Simulation summary

GaP (gallium phosphide), (110) surface plane, 15.6 Å film
functional: HSE06@PBE
ionization energy: 5.75 eV
expt.: ionisation energy = 6.01 eV ((110) face)

wurtzite GaAs, (101̄0) surface plane, 10.6 Å film
functional: RPBE
ionization energy: 4.74 eV
expt.: GaAs (F-43m): ionisation energy = 5.5 eV (sum of gap and electron affinity)

MoSeS in C2/m, isolated sheet, 1 layer
functional: DFT-LDA
ionization energy: 5.87 eV

Sc₄AlInN₆ (scandium aluminum indium nitride) in Pmmn, (010) surface plane, 14.2 Å film
functional: optB88-vdW
ionization energy: 3.63 eV

Ga₂TeSe, isolated sheet
functional: PBE+D3
remark: doubtful
ionization energy: 5.16 eV

hexagonal ZnSe, (101̄0) surface plane, 10.3 Å film
functional: DFT (PBEsol)
ionization energy: 5.66 eV
expt.: ZnSe (phase not stated): ionisation energy = 6.82 eV (photothreshold)

In₂AlN₃ (indium aluminum nitride) in Imm2, (010) surface plane, 10.2 Å film
functional: revTPSS
ionization energy: 5.02 eV

ZrSSe in P3̄m1, isolated sheet, 3 layers
functional: revPBE
remark: doubtful
ionization energy: 5.89 eV

beta-Ga₂O₃, (100) surface plane, 17.9 Å film
functional: DFT (PBE)
ionization energy: 7.02 eV

wurtzite ZnO in P63mc, (10-10) surface, 8.5 Å film
functional: optB88-vdW
ionization energy: 5.87 eV
expt.: ionisation energy = 7.82 eV ((10-10) face)

GaSb (gallium antimonide), (110) surface plane, 13.2 Å film
functional: PBE+rVV10L
ionization energy: 4.49 eV
expt.: ionisation energy = 4.79 eV (single crystal, (110) face, 1x1 surface)

TiCs₂Cl₄Br₂ in Imm2, (110) surface plane, 18.0 Å film
functional: DFT (PBEsol)
ionization energy: 6.08 eV

AlBNP in P3m1, (112̄0) surface plane, 11.1 Å film
functional: HSE06@PBE
ionization energy: 5.42 eV

NaCl-type CdS, (001) surface plane, 5.4 Å film
functional: DFT (PBE)
ionization energy: 5.27 eV
expt.: CdS (phase not stated): ionisation energy = 7.26 eV (photothreshold)

CdO, (001) film, about 12 Å thick, with Sr for the outermost Cd
functional: revPBE+D3(BJ)
ionization energy: 2.81 eV

Sb₂Te₃ in R3̄m, isolated sheet, 3 layers
functional: DFT-LDA
ionization energy: 4.85 eV

CuPt-ordered Ga₂AsSb in R3m, (112̄0) surface plane, 8.3 Å film
functional: DFT-LDA
ionization energy: 4.93 eV

ScHgGaO₄ (scandium mercury gallium oxide) in R3m, (112̄0) surface plane, 5.0 Å film
functional: DFT (PBE)
ionization energy: 6.29 eV

zinc-blende SnC in F-43m, (110) surface, 9.0 Å film, hydrogen-capped
functional: DFT-LDA
ionization energy: 4.69 eV

galena (PbS) in Fm3̄m, (001) surface plane, 6.0 Å film
functional: HSEsol
ionization energy: 4.97 eV
expt.: PbS (Fm-3m): ionisation energy = 5 eV (photoemission threshold)

AlBN₂ in P3m1, (112̄0) surface plane, 8.6 Å film
functional: PW91
ionization energy: 5.15 eV

BiSb₃Se₃Te₃, V_Se⁰ center (next to 2 Bi and 4 Sb) in a sheet, 20-atom cell
functional: hybrid DFT (HSE06)
remark: doubtful
ionization energy: 4.51 eV

Rb₂ClBr in P4/mmm, (110) surface plane, 8.7 Å film
functional: PBE0@PBE
ionization energy: 6.68 eV

tetragonal InTlSe₂ in I4/mcm, (101) surface plane, 10.4 Å film
functional: HSE06@PBE
ionization energy: 5.12 eV